Simulation summary

Sr2CuWO6 (Fm-3m); AM05 (remark: doubtful: the run may have ended in a false, metastable or unconverged electronic or spin state); density of states within about 0.2 eV of the Fermi energy: 0.379 states/eV per atom; largest single-site spin moment (m_max): 0.000 μ_B; vs expt.: Sr2CuWO6 (I4/m): ordered moment 0.57 μB (for Cu, 3 K, high-flux neutron powder diffraction)
Si2CGe (P-4m2, No. 115), -3% strain along the [100] axis, no transverse cell relaxation; DFT-PBEsol; density of states within about 0.2 eV of the Fermi energy: 0.185 states/eV per atom
Si3CGe2 (P3m1, No. 156), ε_biax = +3% in the (0001) plane, all other strains zero; DFT-PBEsol; density of states within about 0.2 eV of the Fermi energy: 0.105 states/eV per atom
ZrSi3C2Ge2 (P3m1, No. 156); DFT (LDA) (remark: doubtful); density of states within about 0.2 eV of the Fermi energy: 0.132 states/eV per atom